Relaxed structures from a DFT study of Cr on Ti's site in SrTiO3 (Pm-3m)

They can include metastable forms and reference structures, such as a clean host or a free molecule. Learned potentials proposed many of the starting structures, and made any amorphous part.

A periodic cell (CrO36Sr12Ti11, net moment 2 μB), relaxed in DD-RSH-CAM with forces of up to 0.12 eV/Å left:
60
Lattice="3.9067 7.8133 3.9067 3.9067 3.9067 -7.8133 -3.9067 7.8133 -3.9067" pbc="T T T"
O 1.951 7.825 -9.767
O 0.002 9.783 -9.764
Ti 1.948 9.761 -9.767
Cr 1.952 13.671 -9.766
O 1.95 15.576 -9.768
O 1.947 13.674 -7.855
Sr 0 7.813 -7.812
O 1.95 9.781 -7.816
Sr 0.011 11.733 -7.829
Sr 3.889 11.732 -7.828
Sr 3.889 15.611 -7.827
O -0.001 5.864 -5.86
Ti 1.97 5.861 -5.859
O 3.908 5.856 -5.86
O -1.959 7.817 -5.852
O 1.953 7.815 -5.867
Ti -1.953 9.768 -5.856
O -0.004 9.768 -5.853
Ti 1.955 9.766 -5.859
O 3.909 9.755 -5.861
O 1.956 11.724 -5.867
O 0.003 13.671 -5.868
Ti 1.95 13.671 -5.863
O 3.907 13.671 -5.871
Ti 5.858 13.669 -5.86
O 1.959 15.622 -5.869
O -1.954 5.874 -3.901
O 1.951 5.854 -3.907
Sr -3.893 7.825 -3.892
Sr -0.013 7.827 -3.893
Sr 3.918 7.798 -3.92
O -1.949 9.767 -3.867
O 1.954 9.773 -3.908
O 5.86 9.752 -3.914
Sr -0.013 11.705 -3.892
Sr 3.906 11.719 -3.903
O 1.956 13.678 -3.913
O 5.853 13.674 -3.912
O 1.95 17.574 -3.902
O -0.003 5.872 -1.954
Ti 1.949 5.859 -1.954
O -1.951 7.868 -1.954
O -0.002 9.77 -1.954
Ti 1.933 9.764 -1.954
O 3.907 9.762 -1.954
Ti 5.851 9.767 -1.952
O 5.854 11.717 -1.962
O -0.002 13.657 -1.958
Ti 1.959 13.671 -1.953
O -0.001 1.955 -1.944
O 1.95 3.903 -1.948
O 1.953 7.811 -1.948
O 1.958 11.723 -1.945
Sr 0.015 3.89 0.015
O 1.956 5.846 0.002
Sr 3.904 7.812 -0.001
O 1.959 9.766 0.004
Sr 3.905 11.718 -0.003
Ti 1.956 5.858 1.954
O 1.955 7.804 1.953

A periodic cell (CrO36Sr12Ti11, charge -1, net moment 3 μB), relaxed in DD-RSH-CAM with forces of up to 0.23 eV/Å left:
60
Lattice="3.9067 7.8133 3.9067 3.9067 3.9067 -7.8133 -3.9067 7.8133 -3.9067" pbc="T T T"
O 1.956 9.759 -7.809
Sr 0.006 11.722 -7.822
O 1.95 13.673 -7.785
O -0.006 5.865 -5.86
Ti 1.991 5.861 -5.857
O 3.877 5.857 -5.86
O 1.95 7.816 -5.857
O 5.858 7.842 -5.86
O 0.003 9.766 -5.867
Ti 1.956 9.766 -5.864
O 3.901 9.774 -5.861
O 1.948 11.716 -5.854
Ti 1.948 13.671 -5.899
O 3.906 13.67 -5.859
O 1.952 15.626 -5.852
O 5.856 15.62 -5.862
O 3.904 17.576 -5.859
Ti -1.951 9.767 -5.822
O 1.948 5.862 -3.903
Sr -3.903 7.814 -3.903
Sr -0.01 7.815 -3.901
Sr 3.915 7.811 -3.912
O -1.951 9.766 -3.935
O 1.958 9.764 -3.911
O 5.861 9.772 -3.904
Sr -0.007 11.717 -3.898
Sr 3.912 11.718 -3.909
O 1.955 13.67 -3.902
O 5.855 13.674 -3.907
Sr 3.909 15.627 -3.912
O 0 1.956 -1.956
O 1.959 3.91 -1.959
Ti -1.962 5.89 -1.961
O 0.005 5.851 -1.953
O -1.954 7.783 -1.955
O 1.956 7.809 -1.957
Cr -1.954 9.766 -1.954
O 0.028 9.769 -1.954
Ti 1.913 9.764 -1.957
O 3.912 9.761 -1.954
O 1.963 11.72 -1.957
O 0.002 13.676 -1.956
Ti 1.971 13.672 -1.972
O 1.954 15.626 -1.961
Ti 1.948 5.859 -1.949
O 3.902 5.86 -1.946
Ti 5.84 9.766 -1.935
O 5.85 11.719 -1.95
Sr 0.003 3.902 0.004
O 1.949 5.866 -0.005
Sr -0.007 7.816 -0.006
Sr 3.903 7.812 0.006
O 1.957 9.765 -0.001
O 5.858 9.769 -0.005
Sr -0.006 11.719 -0.005
Sr 3.899 11.72 0.003
O 1.952 13.667 -0.003
Ti 1.96 5.827 1.961
O 1.956 7.82 1.953
Ti 1.952 9.765 1.954

A periodic cell (CrO36Sr12Ti11, charge +2), relaxed in HSE06 with forces of up to 0.17 eV/Å left:
60
Lattice="3.9067 7.8133 3.9067 3.9067 3.9067 -7.8133 -3.9067 7.8133 -3.9067" pbc="T T T"
O 0.016 9.781 -9.763
Cr 1.869 13.48 -9.832
Ti 1.986 9.617 -9.725
O 2.093 13.695 -8.008
O 1.977 5.862 -7.81
Sr -0.011 7.798 -7.779
Sr 3.921 7.754 -7.787
O -1.959 9.757 -7.797
O 1.96 9.818 -7.836
Sr -0.047 11.696 -7.765
Sr 3.938 11.667 -7.762
Sr 3.895 15.602 -7.814
O 0.024 5.85 -5.869
Ti 1.869 5.841 -5.859
O 1.97 7.828 -5.865
Ti -1.984 9.747 -5.922
Ti 5.817 9.666 -5.881
O 0.006 9.783 -5.877
O 1.966 11.755 -5.888
O 0.032 13.691 -5.943
O 3.913 13.703 -5.858
O 1.965 15.641 -5.9
O 1.999 3.922 -5.842
O 4.01 5.891 -5.846
O -1.924 7.831 -5.827
Ti 1.911 9.764 -5.836
O 3.899 9.796 -5.828
Ti 5.835 13.584 -5.844
Ti 1.962 13.664 -5.748
Sr 7.752 11.697 -3.959
Sr 0.023 3.888 -3.896
O -1.952 5.885 -3.898
O 1.949 5.873 -3.916
Sr 0.026 7.786 -3.948
Sr 3.92 7.782 -3.932
O 1.856 9.795 -3.877
O 5.873 9.8 -3.894
Sr -0.045 11.702 -3.899
Sr 3.9 11.696 -3.9
O 1.945 13.699 -3.926
O -1.94 9.804 -3.814
O -0.012 5.921 -1.966
Ti 1.952 5.865 -1.965
O 1.948 7.845 -1.962
O -1.994 7.933 -2.01
O 3.899 9.796 -1.961
Ti 5.936 9.751 -2.005
O 0.015 1.952 -1.949
O -1.923 3.923 -1.945
O 1.948 3.925 -1.946
O -0.156 9.786 -1.868
Ti 2.075 9.754 -1.918
O 1.927 11.738 -1.949
Ti 1.88 13.649 -1.871
O 0.014 13.711 -1.949
O 1.97 5.891 -0.016
Sr 3.901 7.792 0.01
O 1.94 9.789 -0.015
O 1.948 3.953 1.931
O 1.954 7.844 1.944

A periodic cell (CrO36Sr12Ti11, charge +2), relaxed in DD-RSH-CAM with forces of up to 0.25 eV/Å left:
60
Lattice="3.9067 7.8133 3.9067 3.9067 3.9067 -7.8133 -3.9067 7.8133 -3.9067" pbc="T T T"
O 0.011 9.778 -9.761
Cr 1.935 13.453 -9.762
Ti 1.974 9.591 -9.726
O 2.002 13.696 -8.069
Sr 3.856 15.553 -7.855
O 1.968 5.859 -7.796
Sr -0.018 7.824 -7.789
O -1.957 9.75 -7.787
O 1.95 9.798 -7.846
Sr -0.055 11.684 -7.742
Ti 1.802 5.857 -5.859
O 4.15 5.885 -5.905
O 1.993 7.806 -5.868
Ti 5.811 9.7 -5.891
Ti -1.981 9.752 -5.934
O 0.013 9.766 -5.856
O 3.903 9.81 -5.87
O 1.95 11.763 -5.92
O 3.896 13.695 -5.873
O 1.957 15.631 -5.907
O 2.012 3.927 -5.836
O -1.922 7.825 -5.811
Ti 1.933 9.775 -5.836
Ti 5.828 13.594 -5.846
Ti 1.938 13.67 -5.702
O -1.963 5.874 -3.892
O 1.999 5.861 -3.929
Sr 0.027 7.842 -3.908
Sr 3.907 7.798 -3.917
O 1.954 9.801 -3.924
O 5.851 9.817 -3.886
Sr -0.063 11.649 -3.852
Sr 3.888 11.68 -3.908
Sr 7.75 11.705 -3.946
O 1.952 13.696 -3.908
O -1.906 9.789 -3.76
O -0.009 5.887 -1.979
Ti 1.959 5.866 -1.964
O 3.926 5.888 -2.003
O 1.931 7.842 -1.979
O -1.94 7.91 -1.984
O -0.125 9.771 -1.994
Ti 5.916 9.764 -2.021
O 0.021 1.953 -1.924
O -1.936 3.906 -1.945
O 1.961 3.909 -1.934
Ti 2.019 9.771 -1.936
O 3.889 9.797 -1.945
O 1.913 11.734 -1.947
O 0.014 13.735 -1.941
Ti 1.854 13.674 -1.851
O 3.914 13.657 -1.947
Sr 0.038 3.851 0.031
O 1.969 5.91 -0.024
Sr 0.033 7.774 0.033
Sr 3.876 7.814 -0.002
O 1.938 9.777 -0.011
Sr 3.914 11.691 0.011
O 1.966 4.012 1.947
O 1.954 7.862 1.953

A periodic cell (CrO36Sr12Ti11, charge +2, net moment 2 μB), relaxed in DD-RSH-CAM with forces of up to 0.12 eV/Å left:
60
Lattice="3.9067 7.8133 3.9067 3.9067 3.9067 -7.8133 -3.9067 7.8133 -3.9067" pbc="T T T"
O 0.02 9.777 -9.763
O 1.909 11.853 -9.806
Cr 1.845 13.479 -9.787
Ti 1.98 9.609 -9.726
O 2.037 13.71 -8.002
O 1.965 5.857 -7.813
Sr 3.932 7.749 -7.781
O -1.949 9.758 -7.787
O 1.958 9.805 -7.84
Sr -0.048 11.703 -7.75
Sr 3.873 15.599 -7.816
Sr 3.928 11.657 -7.743
Ti 1.866 5.843 -5.862
O 0.029 5.85 -5.864
O 4.004 5.883 -5.862
O 1.971 7.82 -5.861
Ti 5.818 9.681 -5.88
Ti -1.979 9.752 -5.925
O 0.009 9.777 -5.868
O 1.955 11.75 -5.895
O 0.019 13.685 -5.905
O 3.91 13.694 -5.863
O 1.967 15.639 -5.896
O 2 3.917 -5.842
O -1.924 7.825 -5.824
Ti 1.918 9.764 -5.832
O 3.901 9.802 -5.833
Ti 5.827 13.593 -5.847
Ti 1.952 13.669 -5.76
Sr 0.025 7.774 -3.957
Sr 7.753 11.699 -3.966
Sr 0.027 3.896 -3.893
O -1.952 5.876 -3.901
O 1.955 5.865 -3.915
Sr 3.935 7.754 -3.935
O 1.876 9.792 -3.885
O 5.877 9.804 -3.887
Sr -0.047 11.727 -3.913
Sr 3.895 11.707 -3.913
O 1.95 13.696 -3.934
Sr 3.888 15.61 -3.873
O -1.91 9.813 -3.785
O -1.925 3.92 -1.95
O -0.016 5.92 -1.967
Ti 1.949 5.874 -1.961
O 1.958 7.842 -1.97
O 3.914 9.793 -1.951
Ti 5.94 9.758 -2.008
O 1.941 11.732 -1.954
O 0.022 13.708 -1.952
O 0.019 1.951 -1.942
O 1.949 3.921 -1.94
O -0.128 9.783 -1.947
Ti 2.104 9.757 -1.935
Ti 1.883 13.651 -1.875
O 1.959 5.897 -0.013
Sr 3.902 7.787 0.014
O 1.909 9.784 -0.033
O 1.947 3.979 1.941
O 1.957 7.855 1.944
